With MEAM (force field), we obtain for L12 Fe$_{3}$Pt [Pm$\bar{3}$m, cubic] (-1.2% biaxial strain parallel to (001)) a mean atomic volume of 12.5 Å3/atom. Measurements on unstrained Fe3Pt (Pm-3m) find a volume of 14.49 Å³/atom (diffraction).

Calculations on tantalum niobium nitride (TaNb$_{2}$N$_{3}$) [Pmn2$_{1}$, orthorhombic] (-1.6% biaxial strain parallel to (001)) with DFT-PBE yield a mean atomic volume of 10.7 Å3/atom.

With DFT-PBE, we obtain for Pb2ZrSnO6 [R3m] (remark: doubtful) a directionally averaged hole effective mass (harmonic mean) of 1.820 m0.

Calculations on molybdenum chromium sulfide (MoCrS$_{4}$) [P$\bar{6}$m2, hexagonal] with hybrid DFT (HSE06) yield a computed VBM–CBM gap of 0.56 eV.

With PBE+U, we obtain for barium strontium manganese oxide (Ba$_{2}$Sr$_{2}$Mn$_{2}$O$_{7}$) [P2$_{1}$/c, monoclinic] a mean atomic volume of 15.8 Å3/atom.

With DFT-PBEsol, we obtain for yttrium scandium nitride (YSc$_{2}$N$_{3}$) [P$\bar{3}$m1, trigonal] (under uniaxial strain of +2% in the [0001] direction) an E$_{strained}$ − E$_{unstrained}$ of 5.487 meV atom⁻¹ and an axial stress under uniaxial loading (tensile positive) of 7.321 GPa.

With PET-OMat-S (machine-learned potential), we obtain for platinum cadmium tin antimonide (Pt$_{3}$Cd$_{3}$SnSb) [Pm, monoclinic] a formation energy from the elements of -0.27 eV/atom.

With MACE-MPA-0 (machine-learned potential), we obtain for LaRu3As2 [P6/mmm] a formation energy from the elements of -0.48 eV/atom.

With AM05, we obtain for manganese diboride [P6/mmm, hexagonal] (+1.5% biaxial strain parallel to (0001)) a near-Fermi-level density of states (DOS, window half-width ≈ 0.4 eV) of 0.277 states/eV per atom, a largest atomic spin magnetic moment of 2.155 μB, an E$_{strained}$ − E$_{unstrained}$ of 6.265 meV atom⁻¹ and an average in-plane stress (tensile positive) of 9.265 GPa. In the lab, unstrained MnB2 (P6/mmm) shows an ordered moment of 2.6 μB (for Mn, 77 K).

With MACE-MPA-0 (machine-learned potential), we obtain for Co$_{2}$Pt$_{2}$PdNi intermetallic [C2/m, monoclinic] (+0.5% biaxial strain parallel to (001)) an E$_{strained}$ − E$_{unstrained}$ of 0.695 meV atom⁻¹ and an average in-plane stress (tensile positive) of 1.635 GPa.

Calculations on MgLuIn$_{3}$Tl$_{3}$ intermetallic [P$\bar{4}$m2, tetragonal] with PET-OMat-S (machine-learned potential) (remark: without LO-TO splitting) yield a highest Γ-point phonon frequency of 127 cm^-1.

With PET-OMat-S (machine-learned potential), we obtain for Al$_{2}$NP [P3m1, trigonal] (-1.2% biaxial strain parallel to (0001)) an E$_{strained}$ − E$_{unstrained}$ of 2.622 meV atom⁻¹ and an average in-plane stress (tensile positive) of -2.265 GPa.

With DFT-PBE, we obtain for Pb$_{5}$STe$_{4}$ [I4/mmm, tetragonal] (+1.5% biaxial strain parallel to (001)) a mean atomic volume of 34.8 Å3/atom.

With DFT-PBE, we obtain for barium zinc antimonide (Ba$_{2}$ZnSb$_{2}$) [Ibam, orthorhombic] (+1% biaxial strain parallel to (001)) a mean atomic volume of 36.6 Å3/atom. In experiments on unstrained Ba2ZnSb2 (Ibam), the volume is 35.37 Å³/atom (200 K, diffraction).

Calculations on scandium gallium nitride (ScGaN$_{2}$) [P3m1, trigonal] ((11$\bar{2}$0)-plane biaxial strain: +4.5%, cell clamped out of plane) with SCAN yield an effective mass of electrons of 0.20 m0.

Calculations on gamma-Nb$_{4}$N$_{3}$ (-2.4% biaxial strain parallel to (001)) with PET-OMat-S (machine-learned potential) yield a mean atomic volume of 11.8 Å3/atom.